Simulation summary

| Crystal | Symmetry | System | Functional | Result | observed |
|---|---|---|---|---|---|
| Sc₅In₂N₇ | R3̄m | - | PET-OMat-S (machine-learned potential) | arithmetic mean of the Voigt and Reuss shear moduli 125.1 GPa; Young's modulus E in the Hill approximation 306.4 GPa; c11 370.7 GPa; c12 100.2 GPa; c13 88.16 GPa; c33 376.1 GPa | - |
| Zn₄SSeTe₂ | P2/m | - | MACE-MPA-0 (machine-learned potential) | arithmetic mean of the Voigt and Reuss shear moduli 26.91 GPa; Young's modulus E in the Hill approximation 70.40 GPa | - |
| HfZrGe₂O₈ | P4̄m2 | - | GGA-PBEsol | arithmetic mean of the Voigt and Reuss shear moduli 57.66 GPa; Young's modulus E in the Hill approximation 156.6 GPa; c11 318.9 GPa; c12 101.7 GPa; c13 138.9 GPa | - |
| bcc Fe | - | started as Fmmm | PET-OMat-S (machine-learned potential) | arithmetic mean of the Voigt and Reuss shear moduli 81.78 GPa; Young's modulus E in the Hill approximation 200.8 GPa; E − E_hcp -59.33 meV atom⁻¹; polycrystalline Poisson's ratio ν (Hill average) 0.227; speed of sound (longitudinal, polycrystalline) 5.335 km/s; shear sound speed (polycrystalline) 3.169 km/s | shear modulus 81.6 GPa (293 K, soft), Young's modulus 206 GPa (293 K), Poisson's ratio 0.29 (α, 298 K), longitudinal speed of sound 5.85 km/s (polycrystal, 293 K), transverse speed of sound 3.23 km/s (from measured elastic properties) |
| ferroelectric LiNbO₃ | - | - | GGA-PBEsol | arithmetic mean of the Voigt and Reuss shear moduli 66.79 GPa; Young's modulus E in the Hill approximation 168.1 GPa; c11 201.9 GPa; c12 61.36 GPa; c13 70.98 GPa; c33 236.4 GPa | shear modulus 68 GPa, Young's modulus 170 GPa, C11 203 GPa (single crystal, constant field), C12 53 GPa (trigonal, single crystal, 298 K), C13 75 GPa (single crystal, constant field), C33 245 GPa (single crystal, constant field) |
| FeCoPdNi | Pmmm | - | SevenNet-0 (machine-learned potential) | arithmetic mean of the Voigt and Reuss shear moduli 48.93 GPa; Young's modulus E in the Hill approximation 131.4 GPa; polycrystalline Poisson's ratio ν (Hill average) 0.343; speed of sound (longitudinal, polycrystalline) 4.652 km/s; shear sound speed (polycrystalline) 2.273 km/s; Debye temperature derived from elastic moduli 329.6 K | - |
| 2H-AlP | - | - | MACE-MPA-0 (machine-learned potential) | arithmetic mean of the Voigt and Reuss shear moduli 43.04 GPa; Young's modulus E in the Hill approximation 111.7 GPa; c11 152.6 GPa; c12 69.27 GPa; c13 50.73 GPa; c33 180.5 GPa | - |
| Te-I | - | - | r²SCAN | arithmetic mean of the Voigt and Reuss shear moduli 11.45 GPa; Young's modulus E in the Hill approximation 27.84 GPa; c11 20.75 GPa; c12 5.35 GPa; c13 16.85 GPa | shear modulus 16.7 GPa (A8), Young's modulus 41.16 GPa (hexagonal), C11 32.57 GPa (single crystal), C12 9 GPa (single crystal, 293 K, ultrasonic), C13 25 GPa (trigonal, single crystal) |
| FeGa₂Se₄ | I4̄2m | - | PET-OMat-S (machine-learned potential) | arithmetic mean of the Voigt and Reuss shear moduli 20.49 GPa; Young's modulus E in the Hill approximation 51.85 GPa; c11 55.06 GPa; c12 32.03 GPa; c13 26.54 GPa; c33 51.99 GPa | - |
| ZnTe | - | - | PET-OMAD-S (machine-learned potential) | arithmetic mean of the Voigt and Reuss shear moduli 23.11 GPa; Young's modulus E in the Hill approximation 59.91 GPa; c11 68.45 GPa; c12 39.31 GPa; c44 31.48 GPa | shear modulus 23.5 GPa, Young's modulus 61.1 GPa, C11 71.3 GPa (300 K), C12 40.78 GPa (cubic, single crystal, 298 K), C44 31.2 GPa (cubic) |
| Mg2HgS2Se | Cm | - | r²SCAN | arithmetic mean of the Voigt and Reuss shear moduli 17.82 GPa; Young's modulus E in the Hill approximation 48.31 GPa; polycrystalline Poisson's ratio ν (Hill average) 0.355; speed of sound (longitudinal, polycrystalline) 4.262 km/s; shear sound speed (polycrystalline) 2.020 km/s | - |
| Sc₂GeHfO₇ | Cm | - | MACE-MPA-0 (machine-learned potential) | arithmetic mean of the Voigt and Reuss shear moduli 42.66 GPa; Young's modulus E in the Hill approximation 115.0 GPa; polycrystalline Poisson's ratio ν (Hill average) 0.348; speed of sound (longitudinal, polycrystalline) 6.103 km/s; shear sound speed (polycrystalline) 2.944 km/s; Debye temperature derived from elastic moduli 409.8 K | - |